First-principles data

SrPbPBr [R3m] by DFT-r2SCAN => CBM effective mass 0.27 m₀
cerium oxyfluoride [P4/nmm] by DFT-PBEsol => E_f -3.63 eV/atom
C15 Al2Sc by DFT-PBEsol => lowest optical-branch frequency at the BZ center (negative for an imaginary mode) 159.6 1/cm
AlCo3MoTa3 [P-6m2] by DFT-r2SCAN => calculated density 12.02 g/cm³, nearest-neighbor distance averaged over all atoms 2.598 angstrom, a-axis lattice constant 5.745 angstrom, lattice constant c 4.073 angstrom, average distance from the Ta site to its 12 nearest neighbors 2.768 angstrom
C6FI2N3O6 [C2] by N12 (remark: doubtful: it includes the strain energy of another functional's geometry) => E_f -0.05 eV/atom
GaIn2N3 [Immm] by DFT-PBEsol => direction-averaged hole mass m_h (harmonic mean) 0.642 m₀
BaLaAuTe3 [Cmcm] by SevenNet-0 (machine-learned potential) => shear modulus (VRH average) 8.71 GPa, E_VRH 23.68 GPa, ν_VRH 0.359, longitudinal wave velocity of the polycrystalline aggregate 2.419 km s⁻¹, transverse acoustic velocity v_T in polycrystalline form 1.135 km s⁻¹, θ_D from the mean sound velocity 116.3 K
NiCo3Zr4Si4 [I-42m], +1.5% (001) biaxial strain, out-of-plane dimension fixed by DFT-r2SCAN => electronic density of states near the Fermi level (within about 0.4 eV) 0.773 states/eV per atom, near-E_F spin polarization -50.64 %, maximum atom-resolved spin moment 0.869 Bohr magnetons
AlCu6Ti5 [Immm], -0.8% (010) biaxial strain by DFT-PBEsol => cell volume per atom 13.7 A^3/atom
cubic BaFeO3 [Pm-3m], +1.2% uniaxial strain along [111] by DFT-PBEsol => electronic density of states near the Fermi level (within about 0.2 eV) 0.232 states/eV per atom, near-E_F spin polarization -20.37 %, maximum atom-resolved spin moment 2.844 Bohr magnetons, elastic strain energy 1.402 meV atom⁻¹, uniaxial stress σ (positive in tension) 3.382 GPa
NiMgN [P4/mmm] by DFT (LDA) => avg. Fermi velocity v_F 3.374 10⁵ m/s
PbGaYSi [P4/mmm] by DFT-PBEsol => E_f -0.39 eV/atom
NiCo5 [Cmmm] by HSEsol => theoretical electronic band gap 0.00 eV
tin sesquisulfide [R-3] by DFT-HSE06 => theoretical smallest direct gap 1.288 eV
Cs4RbCuSb2 [R-3m], +2% uniaxial strain along [1-100], other dimensions held by GLLB-SC => CBM effective mass 0.25 m₀
Ni2PtFeMn2 [P3m1] by DFT-r2SCAN => a-axis lattice constant 4.152 angstrom, lattice constant c 5.171 angstrom, calculated density 10.28 g/cm³, nearest-neighbor distance averaged over all atoms 2.498 angstrom
SnCd2SiAs4 [I-42m] by PET-MAD-S 1.6 (machine-learned potential) => cell volume per atom 26.2 A^3/atom
TaHf [Pm-3m], -2.25% (001) biaxial strain by DFT-HSE06 => lowest optical-branch frequency at the BZ center (negative for an imaginary mode) 127.7 1/cm
Rb2TaBr6 [Fm-3m], on the lattice of Cs2TaBr6 by DFT (LDA) => electronic density of states near the Fermi level (within about 0.2 eV) 0.853 states/eV per atom
Pd6MnZn [P4/mmm] by optPBE-vdW => cell volume per atom 15.2 A^3/atom
Al5Cu4Rh [C2/m] by SCAN+rVV10 (remark: doubtful: it includes the strain energy of another functional's geometry) => E_f -0.47 eV/atom
Sn3TiS8 [R-3m], +1% (11-20) biaxial strain by MACE-MPA-0 (machine-learned potential) => cell volume per atom 23.2 A^3/atom
cubic antiperovskite Sr3SiO by DFT (LDA) => cell volume per atom 24.1 A^3/atom; vs experiment: Sr3SiO (Pnma): volume 25.54 Å³/atom (diffraction)
Sn2InAg12 [I4/m] by PET-OMAD-S (machine-learned potential) => E_f -0.03 eV/atom
NbAg3S2Se2 [Cmm2] by DFT-PBEsol => E_f -0.44 eV/atom
In5Zr4Mg [P4/mmm] by DFT-HSE06 => theoretical electronic band gap 0.00 eV
CrPSiO [Pmc21] by PBEsol+DMFT (remark: not the ground state) => long-time d-shell moment in the paramagnet (maximum over sites) 4.659 Bohr magnetons, largest equal-time local magnetic moment of any d shell 4.698 Bohr magnetons
Sn2Cu2Ca [I4/mmm] by DFT-PBEsol => cell volume per atom 20.8 A^3/atom
beta-diplatinum silicide by MACE-MPA-0 (machine-learned potential) => cell volume per atom 14.8 A^3/atom; vs experiment: Pt2Si (I4/mmm): volume 15.49 Å³/atom (diffraction)
NbHfSr2S6 [P4/mmm] by DFT-PBEsol => E_f -1.54 eV/atom
SnGe2Si3N8 [Cc] by DFT-r2SCAN => cell volume per atom 12.0 A^3/atom
Au2V [Cmcm], +1.2% (010) biaxial strain by DFT-PBEsol => cell volume per atom 16.3 A^3/atom; vs experiment: unstrained Au2V (Cmcm): volume 15.93 Å³/atom (diffraction)